Simulation summary

Al1 As4 In2 Sb1 (space group P3m1) (on the lattice of In2GaAlAs4) was studied in PBEsol, where its DOS near E_F (about ±0.2 eV) equals 0.245 states/eV per atom.

Within PBEsol, zirconium nitride (ZrN) (space group P6_3/mmc) (-0.5% uniaxial strain along [0001]) is found to have a DOS near E_F (about ±0.2 eV) of 0.256 states/eV per atom, an E(ε) − E(0) of 0.437 meV per atom and a σ_uniaxial (tensile > 0) of -2.544 GPa.

Within PBEsol, F6 K2 Li1 Mn1 (space group Fm-3m) is found to have a DOS near E_F (about ±0.2 eV) of 0.440 states/eV per atom, a spin polarization P close to the Fermi level of 100 % and a maximum local spin moment of 3.634 Bohr magnetons.

BiFeO3 (space group R3c) (+0.5% biaxial strain in the (0001) plane) was studied in revTPSS (remark: not the ground state), where its DOS near E_F (about ±0.2 eV) equals 0.552 states/eV per atom, its spin polarization P close to the Fermi level equals -53.74 % and its maximum local spin moment equals 2.955 Bohr magnetons. When BiFeO3 (R3c) is measured, the ordered moment is 3.9 μB (for Fe, give or take 0.2, including the spin that spreads onto neighbouring oxygen, at 5 K, by inelastic neutron scattering, on a single crystal).

Within PBE, Hf2 N5 Ti3 (space group R-3m) (+1% biaxial strain in the (0001) plane) is found to have a DOS near E_F (about ±0.2 eV) of 0.409 states/eV per atom, an E(ε) − E(0) of 2.970 meV per atom and a mean biaxial stress (tension positive) of 4.702 GPa.

tetragonal cesium superoxide (at 4 GPa) was studied in r²SCAN, where its DOS near E_F (about ±0.2 eV) equals 2.111 states/eV per atom and its average band velocity magnitude at E_F equals 1.093 10⁵ m/s.

B2 TiRu (at 6 GPa) was studied in r²SCAN, where its DOS near E_F (about ±0.2 eV) equals 0.233 states/eV per atom and its average band velocity magnitude at E_F equals 7.195 10⁵ m/s.

La2 Te6 W1 (space group R-3) (at 1.5 GPa) was studied in LAK, where its DOS near E_F (about ±0.2 eV) equals 0.544 states/eV per atom.

Within LDA, Ge2 Nb1 Ti1 (space group Cmmm) (+3.6% shear strain between [010] and [001]) is found to have a DOS near E_F (about ±0.2 eV) of 0.552 states/eV per atom.

Ta3MoSe6 (space group R3) was studied in r²SCAN (remark: doubtful: the average over energy may be far from the value at the Fermi level itself, and can even change the other way), where its DOS near E_F (about ±0.2 eV) equals 0.599 states/eV per atom.

Mo1 N2 Nb1 (space group P-6m2) (-2% biaxial strain in the (0001) plane) was studied in PW91, where its DOS near E_F (about ±0.2 eV) equals 0.498 states/eV per atom, its average band velocity magnitude at E_F equals 3.633 10⁵ m/s, its E(ε) − E(0) equals 17.22 meV per atom and its mean biaxial stress (tension positive) equals -13.66 GPa.

Si4 Ta1 W1 (space group C2/m) (+1.5% uniaxial strain along [100]) was studied in BLYP, where its DOS near E_F (about ±0.2 eV) equals 0.251 states/eV per atom.

silver indium oxide (AgInO2) (space group P4/mmm) was studied in PBE, where its DOS near E_F (about ±0.2 eV) equals 0.220 states/eV per atom and its average band velocity magnitude at E_F equals 8.441 10⁵ m/s.

Within LDA, FeNiCdPb (space group P4mm) is found to have a DOS near E_F (about ±0.2 eV) of 0.950 states/eV per atom, an average band velocity magnitude at E_F of 2.656 10⁵ m/s, a spin polarization P close to the Fermi level of -62.73 % and a maximum local spin moment of 2.729 Bohr magnetons.

Li4HgGeO4 (space group C2/m) was studied in PBEsol, where its DOS near E_F (about ±0.2 eV) equals 0.168 states/eV per atom.

alpha-manganese telluride (space group P6_3/mmc) was studied in PBEsol (remark: doubtful), where its DOS near E_F (about ±0.2 eV) equals 0.164 states/eV per atom.

omega-titanium was studied in LDA (VWN) (remark: doubtful: the average over energy may be far from the value at the Fermi level itself, and can even change the other way), where its DOS near E_F (about ±0.2 eV) equals 1.002 states/eV per atom.

C3 Sn5 (space group P-43m) was studied in PBEsol, where its DOS near E_F (about ±0.2 eV) equals 0.241 states/eV per atom.

Within PBEsol, Mo1 N2 Ti1 (space group P-6m2) (+1.5% uniaxial strain along [0001]) is found to have a DOS near E_F (about ±0.2 eV) of 0.443 states/eV per atom.

Within PBEsol, Cu2 Ni1 Pb1 S4 (space group I-4) (+0.8% uniaxial strain along [001]) is found to have a DOS near E_F (about ±0.2 eV) of 0.691 states/eV per atom.

Mo6 Pt1 Ti1 (space group Pm-3) was studied in PBE (remark: doubtful), where its DOS near E_F (about ±0.2 eV) equals 0.485 states/eV per atom.

Within PBE+D3(BJ), Ca1 In2 (space group P6_3/mmc) (+0.5% biaxial strain in the (10-10) plane) is found to have a DOS near E_F (about ±0.2 eV) of 0.168 states/eV per atom.

FeNi (space group R-3m) was studied in PBEsol, where its DOS near E_F (about ±0.2 eV) equals 0.920 states/eV per atom, its average band velocity magnitude at E_F equals 3.423 10⁵ m/s, its spin polarization P close to the Fermi level equals -60.25 % and its maximum local spin moment equals 2.584 Bohr magnetons. In experiments on FeNi (alloy, Fm-3m), the ordered moment is 2.6 μB (for Fe, neutron diffuse scattering).

C15 Au2Na (+0.75% uniaxial strain along [110]) was studied in PBEsol, where its DOS near E_F (about ±0.2 eV) equals 0.227 states/eV per atom, its E(ε) − E(0) equals 0.338 meV per atom and its σ_uniaxial (tensile > 0) equals 0.736 GPa.

A sheet of WReO6 was studied in PBE (remark: doubtful), where its DOS near E_F (about ±0.2 eV) equals 0.251 states/eV per atom.

Au1 Bi1 H4 (space group Cmmm) was studied in LDA, where its DOS near E_F (about ±0.2 eV) equals 0.250 states/eV per atom.

Si1 Sn1 (space group P-3m1) was studied in PBE, where its DOS near E_F (about ±0.2 eV) equals 0.304 states/eV per atom, its Hill shear modulus equals 20.18 GPa, its Young's modulus (Voigt–Reuss–Hill average) equals 53.30 GPa, its stiffness matrix element C11 equals 67.44 GPa, its stiffness matrix element C12 equals 38.40 GPa and its stiffness matrix element C13 equals 32.93 GPa.

An isolated sheet of Sn1 Te4 Zr1 was studied in PW91, where its DOS near E_F (about ±0.2 eV) equals 0.346 states/eV per atom.

Co2 Fe1 Mn1 Ni4 (space group Pmm2) (+2.25% biaxial strain in the (001) plane, other dimensions held) was studied in PBEsol, where its DOS near E_F (about ±0.2 eV) equals 1.009 states/eV per atom, its spin polarization P close to the Fermi level equals -21.10 %, its maximum local spin moment equals 2.961 Bohr magnetons and its mean biaxial stress (tension positive) equals 8.415 GPa.

rocksalt hafnium nitride (space group Fm-3m) was studied in PBEsol, where its DOS near E_F (about ±0.2 eV) equals 0.298 states/eV per atom, its average band velocity magnitude at E_F equals 11.06 10⁵ m/s, its Young's modulus (Voigt–Reuss–Hill average) equals 433.0 GPa, its stiffness matrix element C12 equals 112.3 GPa and its stiffness matrix element C44 equals 126.3 GPa. Measurements on HfN (Fm-3m) find a Young's modulus of 464 GPa (NaCl type), a C12 of 119 GPa (rock salt) and a C44 of 150 GPa (295 K, neutron scattering).

Within r²SCAN, Al3 Co2 Cu1 Ru2 (space group P2/m) is found to have a DOS near E_F (about ±0.2 eV) of 0.820 states/eV per atom.

MoVS4 (space group P-6m2) was studied in PBE+D3(BJ), where its DOS near E_F (about ±0.2 eV) equals 0.306 states/eV per atom, its spin polarization P close to the Fermi level equals -37.65 % and its maximum local spin moment equals 0.708 Bohr magnetons.